When neutral V_{Cu} (9-fold site) in Cu3Sr5 (Fmmm) (32-site supercell) is calculated with SOGGA11, the electronic DOS in a window of about ±0.4 eV centered on the Fermi energy is 0.807 states/eV per atom.
When neutral O_{i} in Ca2MnSe4Sn (P2/m) (32-site supercell) is calculated with r2SCANh, the calculated widest band gap in the vicinity of the Fermi level is 1.084 eV, the calculated E_gap (HOMO-LUMO) is 0.627 eV, the cell spin magnetic moment is 20 μ_B and the largest atomic spin magnetic moment is 4.629 μ_B.
We ran r²SCAN on the Pb3Se4Sn(110) surface (P4/mmm) (15.1 Å slab) (remark: doubtful) and found that its surface energy σ is 0.2 J m⁻².
We ran r2SCAN+D3(BJ) on O6Sc2VZn (P1) and found that its largest atomic spin magnetic moment is 0.801 μ_B.
When a neutral Te vacancy (next to 3 In) in a sheet of InSbSeTe2 (35-atom cell) is calculated with r²SCAN, the calculated widest band gap in the vicinity of the Fermi level is 0.802 eV and the calculated E_gap (HOMO-LUMO) is 0.151 eV.
When MgSe2Zr (P6_3/mmc) is calculated with SG4 (remark: doubtful: the gap is so narrow that the bands may be inverted), the CBM effective mass is 0.57 m₀.
We ran PBEsol on Fe_{Mg} in calcium titanate-type Al2MgO4 (1 out of 6) (remark: doubtful) and found that its calculated widest band gap in the vicinity of the Fermi level is 1.112 eV.
Experiment gives bulk LaO4V (monoclinic monazite, P21/c) a band gap of 3.4 eV (powder, 300 K, diffuse reflectance). We ran mTASK on the LaO4V(001) surface (I4_1/a) (14.8 Å slab) and found that its calculated band gap Eg is 4.0 eV.
When neutral V_{Ir} in GaIrSrZn (R3m) (32-site supercell) is calculated with r2SCAN+rVV10, the electronic DOS in a window of about ±0.4 eV centered on the Fermi energy is 0.447 states/eV per atom.
When the O3ScV(10-11) surface (R-3) (8.5 Å slab) is calculated with AM05, the electronic DOS in a window of about ±0.2 eV centered on the Fermi energy is 0.502 states/eV per atom, the spin polarization P close to the Fermi level is 100 % and the largest atomic spin magnetic moment is 1.875 μ_B.
We ran r²SCAN on Os_{Fe} (site 1 of 4) in Fe8GaSc3 (Cm) (1 out of 24) and found that its length of lattice vector a is 8.554 Å, its lattice parameter b is 4.939 Å, its cell length c is 8.602 Å, its average distance from the dopant site to its 6 nearest neighbors is 2.509 Å and its relative change in volume per atom is 0.537 %.
We ran optPBE-vdW on Fe_{Mo} (next to 4 Mo and 4 W) in ordered W0.25Mo0.75 (Fm-3m) (16.7% Fe substitution) (remark: doubtful: the moment doesn't fit the electron count, so bands are partly filled on this k-mesh) and found that its cell spin magnetic moment is 1.808 μ_B and its largest atomic spin magnetic moment is 1.935 μ_B.
We ran vdW-DF3-opt2 on neutral V_{Cu} (next to 10 Au and 2 Cu) in Au13Cu3 (Amm2) (32-atom supercell, Cu-rich conditions) (remark: doubtful: it includes the strain energy of another functional's geometry) and found that its formation enthalpy is 0.6 eV.
We ran r²SCAN on neutral V_{As} (site 3 of 3) in ordered AlP0.25As0.75 (Pm) (32-site supercell) and found that its cell spin magnetic moment is 0.999 μ_B and its largest atomic spin magnetic moment is 0.075 μ_B.
When Ge_{C} in CI2Y2 (R-3m) (1 out of 7) is calculated with r2SCAN+D3(BJ), the length of lattice vector a is 3.908 Å, the cell length c is 31.46 Å, the average distance from the dopant site to its 6 nearest neighbors is 2.796 Å and the relative change in volume per atom is 2.865 %.
When Mn4NbTi3 (Pmmm) is calculated with OFR2, the electronic DOS in a window of about ±0.4 eV centered on the Fermi energy is 1.088 states/eV per atom.
We ran LDA on the Nb7Rh6(10-11) surface (R-3m) (13.3 Å slab) (remark: doubtful: it includes the strain energy of another functional's geometry) and found that its surface energy σ is 3.0 J m⁻².
When Ba2Ge2MgO7 (P-42_1m) is calculated with MACE-MPA-0 (machine-learned potential), the formation enthalpy is -2.5 eV atom⁻¹.
When a (001) film of Pd8Al (about 8 Å thick, with Ga for the outermost Al) is calculated with PBEsol, the work function Φ is 5.1 eV.
We ran HSE06+D3(BJ) on Te5V (Cmcm) and found that its net magnetization is 0.2 Bohr magnetons per atom.
When Mo4NbTa2Ti (R-3m) is calculated with HSE12, the electronic DOS in a window of about ±0.2 eV centered on the Fermi energy is 0.823 states/eV per atom.
We ran HSE12s on GePb5Se6 (P-62m) and found that its mean atomic volume is 28 Å³/atom.
When the Ca2CuLa(110) surface (P4mm) (10.2 Å slab) is calculated with r²SCAN, the calculated band gap Eg is 0.0 eV.
When BaLa2O5Pd (P4/mbm) is calculated with GW (G0W0 from r2SCAN), the calculated widest band gap in the vicinity of the Fermi level is 4.182 eV and the calculated E_gap (HOMO-LUMO) is 4.182 eV.
We ran PBEsol on neutral V_{Te} in CuSc6Te2 (P-62m) (27-site supercell) and found that its electronic DOS in a window of about ±0.4 eV centered on the Fermi energy is 1.244 states/eV per atom.
We ran HISS on the ordered Sn0.5Ge0.5Te(010) surface (Cm) (4.3 Å slab) and found that its calculated band gap Eg is 1.0 eV.
We ran optPBE-vdW on Co2Y2Zr (Immm) and found that its electronic DOS in a window of about ±0.2 eV centered on the Fermi energy is 0.894 states/eV per atom.
We ran optB86b-vdW on neutral V_{Ag} in AgNi2Te3 (P-3m1) (36-site supercell) and found that its electronic DOS in a window of about ±0.4 eV centered on the Fermi energy is 0.420 states/eV per atom.
We ran PBEsol on neutral V_{Pd} (site 2 of 4) in Ag2FePd9 (P4/mmm) (vs. pure elements, 24 atoms/cell) and found that its formation enthalpy is 1.3 eV.
When CuIr4Pd3 (C222) is calculated with r²SCAN, the electronic DOS in a window of about ±0.4 eV centered on the Fermi energy is 0.958 states/eV per atom, the G_VRH is 117.6 GPa, the isotropic Young's modulus in the Voigt–Reuss–Hill (VRH) scheme is 309.2 GPa, the IrCu–IrPd mixing energy (I41/amd endmembers as reference) is -13.99 meV per atom, the ν_VRH is 0.315 and the longitudinal sound speed in the polycrystalline material is 5.061 km s⁻¹.
We ran PBEsol on AuIn4Pd7 (Cm) (dopants close together) and found that its electronic DOS in a window of about ±0.4 eV centered on the Fermi energy is 0.354 states/eV per atom and its pair interaction energy (negative = attractive) is 0.114 eV.
We ran r²SCAN on neutral Al_{Cr} in AlCr3Mn2Se8 (R-3m) (28-site supercell) and found that its calculated widest band gap in the vicinity of the Fermi level is 0.671 eV and its calculated E_gap (HOMO-LUMO) is 0.671 eV.